Computed values

Ti3W in No. 38 was studied in SCAN (remark: doubtful: it includes the strain energy of another functional's geometry), where its formation energy from the elements equals 0.0 eV atom⁻¹.

Within PBEsol+D3(BJ), chalcopyrite ZnSiAs2 (at 0.5 GPa) is found to have a calculated energy band gap of 1.1 eV. Experimentally, ZnSiAs2 (I-42d) at ambient pressure has a band gap of 1.7 eV.

S in No. 20 (+1.5% biaxial strain in the (001) plane) was studied in HSE06+D3, where its calculated energy band gap equals 3.0 eV. When unstrained S (Fddd) is measured, the band gap is 2.6 eV (300 K).

ordered Mg0.25Zn0.75S0.5Se0.5 in No. 160 was studied in BEEF-vdW, where its calculated energy band gap equals 1.4 eV.

MoPt in No. 51 (-2.4% biaxial strain in the (010) plane, other dimensions held) was studied in PBEsol, where its frequency of the lowest Γ-point optical mode (negative values denote imaginary frequencies) equals 103.7 cm⁻¹.

AgSeO3 in P21/m (+4.5% biaxial strain in the (001) plane, other dimensions held) was studied in HSE06, where its calculated minimum vertical band gap equals 2.388 eV, its total energy per atom referenced to zero strain equals 20.00 meV/atom and its direction-averaged in-plane stress σip (positive for tension) equals 4.850 GPa.

Within PET-OMAD-S (machine-learned potential), Ni2PdSn in No. 123 (remark: doubtful: the cell and its end members may not have kept one structure) is found to have a ΔE_mix vs. Pm-3m Pd3Sn and Pm-3m Ni3Sn of 38.01 meV/atom.

ilmenite-type ZnTiO3 in R-3 was studied in PBEsol, where its total (electronic + ionic) dielectric constant equals 26. In experiments on it, the static permittivity is 19 (ilmenite, ceramic, microwave, 10 GHz).

Within r2SCAN+D3(BJ), InGa5Te3Se3 in No. 8 is found to have a hole conductivity effective mass (directional harmonic mean) of 0.421 m0.

Within HSE03, CaNi2PdZn2 in No. 164 is found to have a bulk elastic modulus of 78 GPa.

Within PET-OMAD-S+D3(BJ) (machine-learned potential), SrCaBi4O8 in Cm (-1.2% biaxial strain in the (100) plane) is found to have a frequency of the lowest Γ-point optical mode (negative values denote imaginary frequencies) of 36.98 cm⁻¹.

Within PET-OMAD-S (machine-learned potential), BaAg3Ga in No. 107 is found to have a cell volume per atom of 23 Å³ per atom.

Within HSE12s+SOC, BaPt4Ga in No. 216 is found to have a DOS near EF (about ±0.2 eV) of 0.268 states/eV per atom.

ScOF in No. 216 was studied in HSE06, where its calculated energy band gap equals 6.7 eV.

Within PBEsol, NiAuSn4 in No. 123 is found to have a bulk elastic modulus of 85 GPa.

Within r2SCAN, LaLu3O6 in No. 31 (+2% biaxial strain in the (100) plane, other dimensions held) is found to have a total (electronic + ionic) dielectric constant of 30.